Q: What does PW91 give for calcium zirconium trioxide (I4/mcm) (remark: doubtful: it includes the strain energy of another functional's geometry)?
A: The formation energy per atom is -3.32 eV/atom.
As measured, CaZrO3 (Pnma) has a formation enthalpy of -3.662 eV/atom (298 K, Kubaschewski's thermochemical tables).

Q: What does PBE+D3(BJ) give for LiTi3S6 (P-3m1)?
A: The lowest zone-center optical phonon frequency (negative if imaginary) is 39.05 1/cm.

Q: What does GW (G₀W₀@PBE) give for InGaAlP3 (P3m1) (uniaxially strained by -2.25% along [1-100], zero transverse strain)?
A: The calculated direct gap Eg,dir is 1.688 eV.

Task: estimate the r²SCAN+D4 result for BiSbS3 (C2) (under biaxial strain of +1% in the (001) plane) (remark: doubtful: the k-points may have missed a band edge, or a crossing of bands).
Answer: conduction-band effective mass 0.66 m_e

Task: estimate the SevenNet-l3i5 (machine-learned potential) result for Cr3Si-type V3Pt.
Answer: formation energy per atom -0.43 eV/atom

Task: estimate the SevenNet-0 (machine-learned potential) result for GaAl3N4 (Pm).
Answer: cell volume per atom 10.9 A^3/atom

Q: What does r2SCAN meta-GGA give for an atomically thin sheet of Zr3Se4S2?
A: The electron affinity (EA) is 5.20 eV.

Task: estimate the PET-OMAD-S (machine-learned potential) result for LiSr2CBr (P4/mmm).
Answer: formation energy per atom -0.39 eV/atom

Q: What does DFT (PBEsol) give for Hf2CN (R-3m) (same cell size and shape as Ti2CN)?
A: The calculated bandgap is 0.00 eV.

Task: estimate the DFT (PBE) result for Pb2ZrSnO6 (P4/mmm).
Answer: formation energy per atom -1.84 eV/atom

Task: estimate the r2SCAN meta-GGA result for Mn5Sb3O14 (P31m).
Answer: largest single-site spin moment (m_max) 3.780 μB

Task: estimate the DFT (PBE) result for lonsdaleite-type elemental tin.
Answer: elastic modulus C33 78.40 GPa and elastic modulus C44 17.39 GPa

Task: estimate the PET-OMat-S (machine-learned potential) result for Hf2ZrGe2O10 (R3m).
Answer: lowest zone-center optical phonon frequency (negative if imaginary) -55.01 1/cm

Q: What does PET-OMAD-S (machine-learned potential) give for Rb4Br3Cl (Pm-3m) (remark: without LO-TO splitting)?
A: The top zone-centre optical mode is 94 1/cm.

Task: estimate the DFT (PBE) result for an atomically thin sheet of cerium tritelluride (isotropic in-plane strain of -2%) (remark: doubtful).
Answer: net magnetic moment μ 0.18 μB per atom

Task: estimate the DFT (PBE) result for Sr2MnFeO6 (Fm-3m) (at 7.5 GPa).
Answer: unit-cell edge length a 7.600 angstrom, theoretical density 5.781 g/cm³, average nearest-neighbour interatomic distance 2.054 angstrom, shortest Mn nearest-neighbour distance 1.906 angstrom, longest Mn bond length in the first coordination shell 1.906 angstrom and relative change in volume ΔV/V0 -4.403 %

Task: estimate the DFT-LDA result for cubic perovskite lead(II) titanate.
Answer: formation energy per atom -2.64 eV/atom
In the lab, PbTiO3 (tetragonal, P4mm) shows a formation enthalpy of -1145.2 kJ/mol, or -2.3738 eV/atom (298 K).

Q: What does DFT-LDA give for Ga2Al2N3P (Pm) (remark: doubtful: so small a gap may close between the k-points)?
A: The calculated bandgap is 0.04 eV.

Q: What does PET-OMAD-S (machine-learned potential) give for CoAuInBi (Pmn2_1) (under +3% shear between [001] and [010])?
A: The E(ε) − E(0) is 1.595 meV/atom and the tangential stress is 0.861 GPa.

Q: What does DFT (PBEsol) give for A15 vanadium-gallium?
A: The unit-cell edge length a is 4.724 angstrom, the theoretical density is 7.010 g/cm³ and the average nearest-neighbour interatomic distance is 2.432 angstrom.
In experiments on it, a = 4.83 Å (Cr3Si type) and the density is 6.6 g/cm³ (A15 (Cr3Si type)).

Q: What does MEAM (force field) give for titanium(III) nitride (-3.6% axial strain in the [111] direction)?
A: The lowest zone-center optical phonon frequency (negative if imaginary) is 470.2 1/cm.

Q: What does DFT (PBEsol) give for ordered W0.5Mo0.5Si2 (C2/m) (+2% axial strain in the [100] direction)?
A: The E(ε) − E(0) is 7.803 meV/atom and the longitudinal stress in uniaxial tension (+) or compression (−) is 9.264 GPa.

Q: What does DFT (PBEsol) give for HfV3O8 (Cm)?
A: The average distance from the V site to the atoms in its nearest-neighbour shell is 1.931 angstrom.

Q: What does DFT-LDA give for bcc elemental tantalum?
A: The N(E) within ~0.2 eV of EF is 1.312 states/eV per atom, the Drude plasma energy ħω_p averaged over directions is 9.557 eV and the mean ρ0 × λ over crystal directions is 3.920 10⁻¹⁶ Ω m².
In the lab, it shows a plasma energy of 7.2 eV (295 K, Drude fit).